DFT results

formula	symmetry	system	theory	remark	result	experimental value
Zr$_{3}$N$_{2}$	C2/m	-	mTASK	-	DOS within ~0.4 eV of E$_{F}$ 0.375 states/eV per atom	-
(11-20) CrWN$_{2}$ surface	R3m	4.3 Å thick layer	MACE-MPA-0 (machine-learned potential)	not the ground state	surface formation energy 1.76 J/m2	-
Mg$_{2}$Pd$_{3}$Sb	P-3m1	-	PET-OMat-S (machine-learned potential)	without LO-TO splitting	top zone-centre optical mode 257 cm-1	-
Ti$_{2}$PdZn	I4/mmm	-	DFT (r2SCAN)	-	atomic volume 15.3 Å^3/atom	-
CrIrAl$_{2}$	Fm-3m	-	DFT (r2SCAN)	-	magnetization M 0.81 Bohr magnetons per atom	-
Ta2WVS8	P-6m2	point defect Bi_Ta, 1 in 6	rVV10	-	DOS within ~0.4 eV of E$_{F}$ 0.400 states/eV per atom; spin polarization ratio near the Fermi energy -13.86 %; largest local magnetic moment (spin contribution) 0.860 μB	-
wurtzite-stannite Cu$_{2}$CdGeS$_{4}$	Pmn2$_{1}$	Au substituting for Cd, dopant: Au, 12.5%	hybrid DFT (HSE06)	-	theoretical maximum gap around the Fermi energy 1.621 eV; theoretical occupied-unoccupied gap 0.000 eV	undoped Cu2CdGeS4 (orthorhombic wurtzite-like, Pmn21): band gap 2.05 eV (quoted from earlier experiment)
Rb$_{4}$AuICl$_{2}$	P2/m	S substituting for Cl (site 2 of 2), 1 out of 8	RS-DDH	doubtful	theoretical maximum gap around the Fermi energy 2.830 eV	-
KAgCdS$_{2}$	P2/c	neutral K monovacancy, 30-atom supercell	DFT-PBEsol	-	theoretical maximum gap around the Fermi energy 2.013 eV; theoretical occupied-unoccupied gap 0.000 eV	undoped KAgCdS2 (alloy, P-3m1): band gap 1.92 eV (diffuse reflectance)
(110) Ti$_{2}$TaMn$_{3}$ surface	P4/mmm	8.4 Å thick layer	WC	doubtful	DOS within ~0.2 eV of E$_{F}$ 1.050 states/eV per atom; spin polarization ratio near the Fermi energy -47.40 %; largest local magnetic moment (spin contribution) 2.575 μB	-
Hf$_{2}$GaC	R-3m	neutral Hf monovacancy, 28-atom supercell, referenced to the pure elements	DFT (LDA)	doubtful: it includes the strain energy of another functional's geometry	formation energy E$_{f}$ 5.59 eV	-
TiS$_{3}$	P2$_{1}$/m	Au substituting for Ti, 1 out of 8	r²SCAN+rVV10	-	lattice parameter a 5.048 Å; length of lattice vector b 3.449 Å; c lattice constant 8.895 Å; average bond length at the dopant site (8 nearest neighbors) 2.731 Å; relative change in volume per atom 3.313 %	-